Crystal; Symmetry; Case; Method; Remark; Result; experiment
ordered Ga0.25Al0.75N; No. 8; neutral Li in an interstitial position, pure-element reservoirs, 32-atom supercell; DFT (LDA); doubtful: it includes the strain energy of another functional's geometry; formation energy 2.94 eV; -
Cd4 S1 Se2 Te1; No. 8; -; DFT-PBE; -; "transverse sound velocity v_t of the polycrystalline aggregate 1.661 km/s; θ_D^el 178.2 K"; -
ordered Sn0.1Si0.4Ge0.5; No. 8; neutral Ge vacancy (site 3 of 5), 30-atom supercell; GFN1-xTB (tight binding); -; N(E) within ~0.4 eV of E_F 0.312 states/eV per atom; -
rhombohedral Sb2Se3; R-3m; sheet, 2 layers; r2SCAN+D3(BJ); -; "mean NN distance 2.827 Å; vertical height h between the lowest and highest atoms 16.50 Å; mean interlayer spacing ⟨d⟩ 9.657 Å"; -
ordered Hf0.5Zr0.5W2; No. 216; neutral W vacancy, 24-atom supercell; DFT-PBE; -; "mean radial displacement of the defect's first coordination shell (positive outward) -0.078 Å; largest displacement of a host atom 0.085 Å"; -
hcp Zn; P63/mmc; -; PBE+D3(BJ); -; average volume per atom 14.3 Å3/atom; volume 15.21 Å³/atom (diffraction)
ε-Fe; -; -; DFT-PBEsol; -; average volume per atom 9.8 Å3/atom; Fe (Im-3m): volume 11.84 Å³/atom (diffraction)
Ag2 Bi1 In1 Li4; No. 160; (11-20)-oriented surface, 7.0-Å-thick slab; DFT-PBEsol; -; "mean NN distance 2.701 Å; slab thickness between the outermost nuclei 5.138 Å; minimum distance between any two atoms 2.616 Å"; -
Na1 S2 Y1; No. 166; neutral S self-interstitial, pure-element reservoirs, 28-atom supercell; DFT-PBEsol; -; formation energy 1.49 eV; -
Al2 Mg1 O8 Sc2 Zn1; No. 44; -; SevenNet-l3i5 (machine-learned potential); -; ΔE_f -2.90 eV/atom; -
PtCuSn2; P-3m1; -; MACE-MPA-0 (machine-learned potential); -; lowest optical-branch frequency at the BZ center (negative for an imaginary mode) 87.75 1/cm; -
Ga2NAs; -; (11-20) film, about 7 Å thick (on the ordered crystal's own axes); WC; -; theoretical smallest valence-to-conduction band gap at the same k-point 0.650 eV; -